Simulation summary

Within r²SCAN+U, KLaMn2O6 (Fm-3m, #225) is found to have a bulk modulus B0 of 197 GPa.
MgBeC (P4/nmm, #129) was studied in r²SCAN+rVV10, where its bulk modulus B0 equals 146 GPa.
NiMn2Se4 (Fd-3m) was studied in r²SCAN, where its bulk modulus B0 equals 67 GPa.
Within r²SCAN+rVV10, NbVO5 (P4, #75) is found to have a bulk modulus B0 of 50 GPa.
When CrO2 (P42/mnm) is measured, the bulk modulus is 235 GPa (powder, high-pressure X-ray diffraction). CrO2 (Cmcm) was studied in r²SCAN+U, where its bulk modulus B0 equals 107 GPa.
Fe3Ni2Cu3 (P4/mmm) was studied in r²SCAN, where its bulk modulus B0 equals 176 GPa.
Within r²SCAN+rVV10, ZnBe2Te3 (I-4m2, #119) is found to have a bulk modulus B0 of 58 GPa.
LiO2 (R-3m, #166) was studied in DFT-LDA, where its bulk modulus B0 equals 72 GPa.